{"compound": "Ti2Ru4Ni2B (titanium ruthenium nickel boride)", "space_group": "I4/mmm", "method": "BEEF-vdW", "ΔEf [eV atom⁻¹]": -0.4}
{"compound": "BaBiO3", "space_group": "Pm-3m", "system": "at 16 GPa", "method": "mBEEF", "density of states within about 0.2 eV of the Fermi energy [states/eV per atom]": 0.137}
{"compound": "C6HfSi2Ti3", "space_group": "P3m1", "system": "+2.4% [11-20] uniaxial strain, lateral dimensions fixed", "method": "MACE-MPA-0 (machine-learned potential)", "elastic strain energy [meV per atom]": 5.366, "σ (uniaxial, tension positive) [GPa]": 5.618}
{"compound": "Pb2Hg3SnS6 (lead mercury tin sulfide)", "space_group": "P3m1", "method": "HSE06", "calculated electronic band gap [eV]": 0.0}
{"compound": "C7H5Br2NO2", "space_group": "P-1", "system": "at 3 gigapascals", "method": "rVV10", "remark": "doubtful", "harmonic average of the effective mass of holes over crystal directions [m_0]": 2.697}
{"compound": "Fe6SnGe (iron tin germanide)", "space_group": "P4/mmm", "method": "r²SCAN", "density of states within about 0.2 eV of the Fermi energy [states/eV per atom]": 0.402, "spin polarization near the Fermi level [%]": -8.92, "highest spin magnetic moment among all atomic sites [μB]": 2.751}
{"compound": "WRu3FeSi5 (tungsten ruthenium iron silicide)", "space_group": "P4mm", "method": "r²SCAN", "mass density [g/cc]": 9.244, "average nearest-neighbor distance [Å]": 2.500, "a-axis lattice constant [Å]": 2.891, "unit cell dimension c [Å]": 14.69, "average of the 14 shortest interatomic distances from the Fe site [Å]": 2.617}
{"compound": "platinum pernitride", "space_group": "Pa-3", "system": "+1.6% biaxial strain parallel to (001)", "method": "PET-MAD-S 1.6 (machine-learned potential)", "volume per atom [Å^3/atom]": 10}
{"compound": "Pb3O4", "space_group": "Pbam", "method": "r²SCAN", "volume per atom [Å^3/atom]": 17, "observed": "Pb3O4 (P42/mbc): volume = 18.20 Å³/atom (293 K, diffraction)"}
{"compound": "rock-salt InAs", "space_group": "Fm-3m", "system": "at 1 GPa", "method": "vdW-DF-C09", "incompressibility [GPa]": 72, "observed": "InAs (rock-salt, Fm-3m): bulk modulus = 40.6 GPa (high-pressure phase, extrapolated to zero pressure, EDXD)"}
{"compound": "Pt-Co compound Pt7Co", "space_group": "I4/mmm", "system": "at the lattice parameters of Rh7Co", "method": "PBEsol+DMFT", "largest long-lived d-shell local moment in the paramagnetic state [μB]": 1.628, "maximum equal-time d-shell moment [μB]": 1.882, "quasiparticle mass enhancement": 2.354}
{"compound": "Mn-Ni-Pt-Pd compound MnNi8Pt2Pd", "space_group": "Amm2", "method": "GGA-PBEsol", "density of states within about 0.4 eV of the Fermi energy [states/eV per atom]": 1.388, "spin polarization near the Fermi level [%]": -35.57, "highest spin magnetic moment among all atomic sites [μB]": 3.275}
{"compound": "Ta3Ge", "space_group": "I-4", "system": "-1.5% biaxial strain in the (001) plane", "method": "r²SCAN", "out-of-plane strain normal to (001) [%]": 1.358}
{"compound": "Li2BaCd2Ge2 (lithium barium cadmium germanide)", "space_group": "R-3m", "system": "uniaxially strained by +1% along [1-100]", "method": "GGA-PBEsol", "average lateral strain [%]": -0.252}
{"compound": "SrPdTe", "space_group": "I41md", "method": "r²SCAN", "remark": "doubtful: the gap is so narrow that the bands may be inverted", "harmonic average of the effective mass of holes over crystal directions [m_0]": 0.406}
{"compound": "Cu4AlGaO7", "space_group": "P63/mmc", "method": "MGGAC", "magnetization M [Bohr magnetons per atom]": 0.3}